Relaxed structures from a DFT study of interstitial Mg in PbS (Fm-3m)

They can include metastable forms and reference structures, such as a clean host or a free molecule. Learned potentials proposed many of the starting structures, and made any amorphous part.

A periodic cell (MgPb27S27, charge +2), relaxed in r2SCAN+rVV10:
55
Lattice="8.9129 0 -8.9129 0 8.9129 -8.9129 8.9129 8.9129 0" pbc="T T T"
S 8.907 8.907 -14.853
Pb 11.874 8.917 -14.865
Pb 8.912 11.872 -14.863
Pb 14.857 17.809 -14.859
S 11.938 11.974 -14.807
S 14.814 14.776 -14.815
Mg 13.372 13.394 -13.368
S 8.972 5.945 -11.881
S 11.881 8.827 -11.881
Pb 8.918 8.911 -11.882
Pb 14.866 8.917 -11.873
S 5.96 8.994 -11.867
S 8.865 11.879 -11.876
S 14.806 11.969 -11.936
S 11.926 14.777 -11.925
Pb 8.92 14.861 -11.87
Pb 11.88 17.81 -11.884
Pb 11.649 11.638 -11.655
Pb 6.191 6.19 -11.635
S 11.882 5.945 -8.97
S 5.947 11.878 -8.961
Pb 8.916 0.007 -8.911
S 8.911 2.975 -8.913
S 5.945 5.946 -8.857
Pb 8.912 5.936 -8.911
S 2.973 8.906 -8.921
Pb 5.941 8.91 -8.909
S 8.913 8.903 -8.914
Pb 11.883 8.91 -8.918
S 14.855 8.909 -8.908
Pb 2.962 11.873 -8.912
Pb 8.911 11.877 -8.913
S 11.875 11.877 -8.868
Pb 14.861 11.874 -8.916
Pb 5.955 14.859 -8.906
S 8.913 14.854 -8.914
Pb 11.869 14.858 -8.921
Pb 11.636 6.188 -6.188
Pb 6.172 11.633 -6.172
S 5.955 2.928 -5.955
S 2.955 5.983 -5.96
S 11.867 8.993 -5.962
S 8.961 11.876 -5.95
Pb 8.904 14.857 -5.957
Pb 2.995 3 -5.917
Pb 5.915 5.906 -5.916
S 8.857 5.945 -5.944
S 5.947 8.823 -5.946
Pb 8.909 8.907 -5.943
S 2.96 2.931 -2.962
Pb 5.916 3.001 -2.997
Pb 3 5.91 -3
S 5.961 5.984 -2.955
S 8.919 8.908 -2.972
Pb 8.91 11.874 -2.965

A periodic cell (MgPb64S64, charge +2), relaxed in r2SCAN+rVV10:
129
Lattice="-11.8838 0 11.8838 0 11.8838 11.8838 -11.8838 11.8838 0" pbc="T T T"
Pb -2.973 -0.002 2.973
Pb -5.927 2.969 2.97
S -2.972 2.972 2.972
Pb -8.91 5.946 3.005
S -5.935 5.938 2.953
Pb -2.97 5.928 2.97
Pb -11.886 8.928 2.968
S -8.918 8.918 2.953
Pb -5.946 8.909 3.007
S -11.883 11.884 2.971
Pb -8.928 11.887 2.966
Pb -8.908 3.007 5.946
S -5.938 2.955 5.938
Pb -2.969 2.969 5.927
Pb -11.85 5.947 5.944
Pb -5.931 5.93 5.931
S -2.952 5.939 5.935
S -11.901 8.918 5.936
Pb -8.924 8.925 5.93
Pb -3.006 8.909 5.946
Pb -5.948 11.848 5.947
S -14.87 11.868 5.945
Pb -11.888 11.887 5.927
S -8.917 11.901 5.937
S -11.869 14.872 5.944
S -8.892 5.961 5.962
S -5.961 8.895 5.961
Pb -11.885 2.969 8.927
S -8.916 2.955 8.916
Pb -5.945 3.006 8.909
Pb -14.856 5.944 8.911
S -11.901 5.938 8.919
Pb -8.923 5.93 8.923
Pb -3.004 5.946 8.911
S -5.962 5.961 8.892
S -14.788 8.94 8.94
Pb -11.848 8.91 8.908
S -8.893 8.895 8.893
Pb -5.93 8.925 8.924
S -2.953 8.918 8.918
Pb -8.907 11.848 8.907
S -17.799 11.949 8.94
Pb -14.799 11.937 8.913
S -11.871 11.873 8.908
S -5.936 11.901 8.918
Pb -2.966 11.886 8.928
Pb -11.937 14.802 8.913
S -8.938 14.79 8.938
S -14.865 14.867 8.908
S -11.948 17.801 8.94
Pb -17.567 9.168 9.171
Pb -9.165 17.569 9.166
Pb -5.944 5.946 11.85
Pb -8.908 8.91 11.848
Pb -11.881 -0.002 11.881
Pb -14.857 2.974 11.881
S -11.882 2.972 11.882
Pb -8.927 2.969 11.885
Pb -17.827 5.944 11.882
S -14.873 5.946 11.865
Pb -11.884 5.928 11.885
S -8.919 5.938 11.902
S -17.798 8.94 11.95
Pb -14.8 8.913 11.938
S -11.871 8.908 11.871
S -5.936 8.918 11.901
Pb -2.968 8.928 11.886
S -20.793 11.868 11.867
Pb -17.825 11.937 11.939
S -14.85 11.889 11.888
Pb -11.888 11.89 11.889
S -8.908 11.873 11.871
Pb -5.926 11.886 11.888
S -2.971 11.884 11.883
Pb -8.913 14.802 11.937
S -17.83 14.867 11.873
Pb -14.849 14.85 11.889
S -11.887 14.852 11.887
S -5.944 14.872 11.868
S -14.867 17.832 11.87
Pb -11.934 17.826 11.935
S -8.94 17.801 11.948
S -11.867 20.795 11.867
Pb -11.938 8.913 14.8
S -8.94 8.94 14.789
Pb -14.85 11.89 14.85
Pb -8.913 11.938 14.799
Pb -17.825 14.802 14.801
Pb -11.889 14.85 14.849
S -17.798 17.8 14.79
Pb -14.803 17.826 14.803
Pb -11.881 2.974 14.857
S -11.865 5.945 14.873
Pb -8.911 5.945 14.856
S -14.867 8.908 14.867
S -17.83 11.873 14.867
S -11.887 11.889 14.85
S -5.944 11.868 14.871
S -20.794 14.872 14.869
S -14.851 14.851 14.851
S -8.908 14.867 14.865
S -11.87 17.832 14.868
Pb -17.828 20.794 14.858
S -14.871 20.795 14.871
Pb -9.171 9.169 17.567
Pb -17.572 17.568 17.573
Pb -11.882 5.945 17.827
S -11.949 8.94 17.798
S -14.866 11.873 17.83
Pb -11.939 11.938 17.825
S -8.939 11.949 17.799
S -17.8 14.79 17.8
Pb -14.801 14.802 17.826
Pb -20.794 14.859 17.828
S -11.873 14.867 17.83
S -14.789 17.8 17.798
Pb -14.858 20.794 17.828
Pb -17.83 23.762 17.83
S -20.734 17.89 17.888
S -17.886 20.738 17.887
Mg -19.31 19.317 19.31
S -17.887 17.89 20.734
S -20.735 20.738 20.735
S -11.867 11.868 20.794
Pb -17.828 14.858 20.795
S -14.87 14.872 20.794
Pb -23.764 20.794 20.794
Pb -20.791 23.763 20.792
Pb -20.794 20.795 23.764

A periodic cell (MgPb27S27, charge +2), relaxed in HSE06:
55
Lattice="8.9129 0 -8.9129 0 8.9129 -8.9129 8.9129 8.9129 0" pbc="T T T"
S 8.906 8.909 -14.853
Pb 8.914 11.871 -14.865
Pb 14.858 17.813 -14.86
S 11.943 11.98 -14.801
S 14.808 14.769 -14.81
Mg 13.372 13.389 -13.367
S 8.963 5.95 -11.877
S 11.877 8.835 -11.876
Pb 8.916 8.912 -11.882
S 5.964 8.987 -11.863
S 8.872 11.874 -11.873
S 14.801 11.976 -11.939
S 11.932 14.769 -11.931
Pb 8.923 14.862 -11.87
Pb 11.879 17.813 -11.882
Pb 11.648 11.638 -11.652
Pb 6.192 6.187 -11.635
S 11.878 5.949 -8.961
S 5.952 11.874 -8.954
Pb 8.914 0.004 -8.912
S 8.912 2.972 -8.913
S 5.95 5.95 -8.866
Pb 8.912 5.935 -8.912
S 2.974 8.908 -8.92
Pb 5.942 8.91 -8.911
S 8.913 8.906 -8.914
Pb 11.882 8.911 -8.915
S 14.854 8.91 -8.908
Pb 2.962 11.872 -8.911
Pb 8.912 11.876 -8.914
S 11.871 11.872 -8.875
Pb 14.863 11.872 -8.917
Pb 5.956 14.861 -8.903
S 8.914 14.852 -8.913
Pb 11.869 14.86 -8.924
Pb 11.634 6.183 -6.19
Pb 6.175 11.636 -6.176
S 5.954 2.93 -5.954
S 2.955 5.984 -5.959
S 5.951 8.834 -5.951
Pb 2.96 8.913 -5.952
S 11.863 8.985 -5.965
S 8.954 11.873 -5.954
Pb 8.902 14.859 -5.957
Pb 2.996 2.992 -5.917
Pb 5.915 5.915 -5.915
S 8.865 5.949 -5.948
Pb 8.911 8.909 -5.945
S 2.961 2.931 -2.962
Pb 5.916 2.994 -2.997
Pb 2.999 5.917 -2.999
S 5.96 5.985 -2.956
Pb 5.953 8.915 -2.96
S 8.919 8.909 -2.973
Pb 8.909 11.872 -2.963

A periodic cell (MgPb27S27, charge +1, net moment 1 μB), relaxed in HSE06:
55
Lattice="8.9129 0 -8.9129 0 8.9129 -8.9129 8.9129 8.9129 0" pbc="T T T"
Pb 14.869 14.859 -17.813
S 8.91 8.92 -14.852
Pb 8.913 11.874 -14.861
Pb 17.81 14.857 -14.87
Pb 14.855 17.788 -14.861
S 11.947 11.98 -14.795
S 14.825 14.766 -14.824
Mg 13.377 13.43 -13.363
S 8.981 5.95 -11.888
S 11.879 8.842 -11.878
Pb 8.917 8.907 -11.885
S 5.96 8.99 -11.866
S 8.872 11.865 -11.872
S 14.798 11.972 -11.941
S 11.918 14.767 -11.913
Pb 8.926 14.86 -11.87
Pb 11.877 17.789 -11.886
Pb 11.65 11.645 -11.655
Pb 6.221 6.18 -11.607
S 11.889 5.948 -8.974
S 5.954 11.865 -8.953
S 8.912 2.98 -8.914
Pb 8.913 5.953 -8.914
S 2.975 8.921 -8.917
Pb 5.94 8.908 -8.909
S 8.915 8.936 -8.911
Pb 11.883 8.905 -8.921
S 14.855 8.923 -8.911
Pb 8.913 11.893 -8.912
S 11.869 11.861 -8.874
Pb 14.861 11.874 -8.918
S 8.913 14.862 -8.912
Pb 11.868 14.857 -8.93
Pb 8.911 17.82 -8.915
S 5.938 5.95 -8.848
Pb 11.61 6.169 -6.219
Pb 6.174 11.644 -6.175
S 5.953 2.911 -5.952
S 2.955 5.981 -5.957
Pb 2.962 8.9 -5.952
S 11.864 8.986 -5.963
S 8.954 11.861 -5.957
Pb 2.997 2.998 -5.916
Pb 5.909 5.91 -5.907
S 8.851 5.948 -5.939
S 5.948 8.841 -5.949
Pb 8.906 8.906 -5.943
S 2.96 2.911 -2.962
Pb 5.916 3.001 -2.997
Pb 3.005 5.909 -3.005
S 5.96 5.981 -2.955
Pb 5.948 8.903 -2.966
S 8.917 8.923 -2.972
Pb 8.908 11.875 -2.965
Pb 2.965 2.963 -0.001

A periodic cell (MgPb27S27, charge +2), relaxed in DD-RSH-CAM:
55
Lattice="8.9129 0 -8.9129 0 8.9129 -8.9129 8.9129 8.9129 0" pbc="T T T"
S 8.906 8.908 -14.852
Pb 8.913 11.871 -14.864
Pb 14.857 17.811 -14.858
S 11.945 11.984 -14.799
S 14.806 14.765 -14.808
Mg 13.372 13.39 -13.367
S 8.964 5.948 -11.878
S 11.878 8.831 -11.877
Pb 8.916 8.912 -11.883
Pb 14.866 8.917 -11.873
S 5.963 8.991 -11.863
S 8.871 11.876 -11.874
S 14.799 11.98 -11.941
S 11.934 14.765 -11.933
Pb 8.922 14.861 -11.87
Pb 11.88 17.811 -11.883
Pb 11.65 11.638 -11.655
Pb 6.191 6.187 -11.636
S 11.879 5.947 -8.963
S 5.951 11.876 -8.955
Pb 8.914 0.004 -8.912
S 8.912 2.973 -8.914
S 5.948 5.948 -8.865
Pb 8.912 5.934 -8.912
S 2.974 8.907 -8.921
Pb 5.941 8.911 -8.911
S 8.913 8.905 -8.914
Pb 11.882 8.911 -8.916
S 14.853 8.909 -8.907
Pb 2.962 11.872 -8.912
Pb 8.912 11.877 -8.914
S 11.872 11.874 -8.874
Pb 14.862 11.872 -8.916
Pb 5.956 14.86 -8.904
S 8.914 14.851 -8.913
Pb 11.87 14.859 -8.923
Pb 11.636 6.182 -6.189
Pb 6.172 11.636 -6.174
S 5.955 2.927 -5.954
S 2.954 5.986 -5.96
Pb 2.96 8.914 -5.952
S 11.863 8.989 -5.965
S 8.955 11.874 -5.953
Pb 8.903 14.859 -5.956
Pb 2.996 2.995 -5.917
Pb 5.915 5.913 -5.915
S 8.863 5.947 -5.947
S 5.949 8.829 -5.95
Pb 8.911 8.909 -5.944
S 2.96 2.928 -2.962
Pb 5.916 2.997 -2.997
Pb 2.999 5.915 -2.999
S 5.961 5.987 -2.955
S 8.92 8.908 -2.973
Pb 8.909 11.872 -2.964

A periodic cell (MgPb27S27, charge +1, net moment 1 μB), relaxed in DD-RSH-CAM:
55
Lattice="8.9129 0 -8.9129 0 8.9129 -8.9129 8.9129 8.9129 0" pbc="T T T"
Pb 14.869 14.859 -17.814
S 8.909 8.92 -14.851
Pb 8.912 11.874 -14.861
Pb 17.81 14.857 -14.87
Pb 14.854 17.787 -14.86
S 11.949 11.983 -14.794
S 14.822 14.762 -14.822
Mg 13.377 13.429 -13.363
S 8.981 5.949 -11.888
S 11.881 8.836 -11.88
Pb 8.917 8.908 -11.886
S 5.959 8.994 -11.866
S 8.871 11.868 -11.873
Pb 17.821 11.875 -11.878
S 14.795 11.975 -11.943
S 11.92 14.763 -11.916
Pb 8.926 14.86 -11.87
Pb 11.878 17.788 -11.887
Pb 11.653 11.644 -11.657
Pb 6.218 6.18 -11.61
S 11.889 5.947 -8.975
S 5.952 11.868 -8.954
S 8.912 2.981 -8.914
Pb 8.914 5.952 -8.913
S 2.975 8.92 -8.918
Pb 5.939 8.909 -8.909
S 8.915 8.936 -8.911
Pb 11.884 8.906 -8.921
S 14.854 8.923 -8.91
Pb 8.913 11.893 -8.912
S 11.87 11.863 -8.873
Pb 14.861 11.874 -8.918
S 8.913 14.862 -8.912
Pb 11.869 14.857 -8.93
S 5.938 5.949 -8.848
Pb 11.613 6.169 -6.215
Pb 6.171 11.644 -6.172
S 5.953 2.908 -5.953
S 2.954 5.984 -5.958
Pb 2.962 8.902 -5.952
S 11.864 8.99 -5.963
S 8.956 11.864 -5.956
Pb 2.997 3 -5.916
Pb 5.908 5.908 -5.907
S 8.851 5.946 -5.938
S 5.947 8.836 -5.947
Pb 8.906 8.906 -5.943
S 2.96 2.909 -2.962
Pb 5.916 3.003 -2.997
Pb 3.006 5.907 -3.005
S 5.961 5.984 -2.954
Pb 5.948 8.906 -2.967
S 8.918 8.923 -2.972
Pb 2.965 2.963 -0.001
Pb 8.912 8.908 -0.002
